Computed values

According to r2SCAN, MgRhCuIn (F-43m) has a formation energy of -0.33 eV/atom.

According to r2SCAN, Li2CaTa2O7 (I4/mmm) has a formation energy of -3.02 eV/atom.

According to r2SCAN, manganese metasilicate (MnSiO3) (Cc) has a formation energy of -2.53 eV/atom. In the lab, MnSiO3 (P-1) shows a formation enthalpy of -301.3 kcal/mol, or -2.613 eV/atom (291 K, crystalline).

At the r2SCAN+U level, CoRbO2 (P2_1) shows a formation energy of -1.37 eV/atom.

At the r2SCAN level, Ba5GeO3 (Cmcm) shows a formation energy of -1.95 eV/atom.

According to r2SCAN, ReP2O7 (P21) has a formation energy of -2.08 eV/atom.

At the r2SCAN level, La4AsP2 (I-42d) shows a formation energy of -1.53 eV/atom.

According to PBE0, AlTlF6 (P-31c) has a formation energy of -2.78 eV/atom.

At the r2SCAN level, NdMg3 (Fm-3m) shows a formation energy of -0.14 eV/atom.

According to r2SCAN+U, FeCoCa2O6 (I4/m) has a formation energy of -2.05 eV/atom.

According to r2SCAN, Cs3AcV2O8 (P-3m1) has a formation energy of -2.77 eV/atom.

At the r2SCAN level, BaSbS (P4/nmm) shows a formation energy of -1.30 eV/atom.

According to r2SCAN, copper iron sulfide (CuFeS2) (Fmm2) has a formation energy of -0.46 eV/atom. Experimentally, CuFeS2 (tetragonal, I-42d) has a formation enthalpy of -190.4 kJ/mol (298 K).

At the r2SCAN level, ordered PdIn0.5Ga0.5 (P6_3/mmc) shows a formation energy of -0.60 eV/atom.

At the PBE level, thallium tungstate (Tl2WO4) (P-3m1) shows a formation energy of -1.65 eV/atom. Measurements on Tl2WO4 (phase not stated) find a formation enthalpy of -1159 kJ/mol, or -1.716 eV/atom (298 K).

According to r2SCAN, VTiNaO5 (C2/c) has a formation energy of -2.81 eV/atom.

According to r2SCAN, MnFeCoSi (F-43m) has a formation energy of -0.31 eV/atom.

At the r2SCAN level, C14 Mg2Sr (P6_3/mmc) shows a formation energy of -0.11 eV/atom. Experimentally, Mg2Sr (P63/mmc) has a formation enthalpy of -21.4 kJ/mol.

At the r2SCAN+rVV10 level, barium orthothiophosphate (Ba3P2S8) (C2/c) shows a formation energy of -1.51 eV/atom.

At the PBE level, K4I3Br (Pm-3m) shows a formation energy of -1.56 eV/atom.

According to r2SCAN, magnesium phosphate (Mg3(PO4)2) (R-3m) has a formation energy of -2.76 eV/atom. In experiments on Mg3(PO4)2 (farringtonite, P21/c), the formation enthalpy is -3780.7 kJ/mol (298 K).

At the r2SCAN level, lanthanum oxide (La2O3) (Pnma) shows a formation energy of -3.61 eV/atom. Experiment gives La2O3 (A-type hexagonal, P-3m1) a formation enthalpy of -1793.7 kJ/mol.

According to HSEsol, LuLi3O3 (P2_1/c) has a formation energy of -2.59 eV/atom.

At the r2SCAN level, Pt4La7As6 (R-3m) shows a formation energy of -1.57 eV/atom.

At the r2SCAN level, Co2Ce10Si5 (I422) shows a formation energy of -0.47 eV/atom.

According to r2SCAN, Co2Ba2O5 (I4/mmm) has a formation energy of -1.94 eV/atom.

At the r2SCAN level, SrBCBr (Cmce) shows a formation energy of -1.13 eV/atom.

At the r2SCAN level, AlHf (Pm-3m) shows a formation energy of -0.23 eV/atom. As measured, AlHf (Cmcm) has a formation enthalpy of -79.79 kJ/mol (direct synthesis calorimetry).

At the r2SCAN+rVV10 level, NiBaN (Pnma) shows a formation energy of -0.60 eV/atom.

According to PBE, Ni2Sc5Y (Amm2) has a formation energy of -0.24 eV/atom.

At the r2SCAN+rVV10 level, SnCu3Mn5Ti (Cm) shows a formation energy of -0.07 eV/atom.

At the r2SCAN level, NiScH4 (P4/mmm) shows a formation energy of -0.23 eV/atom.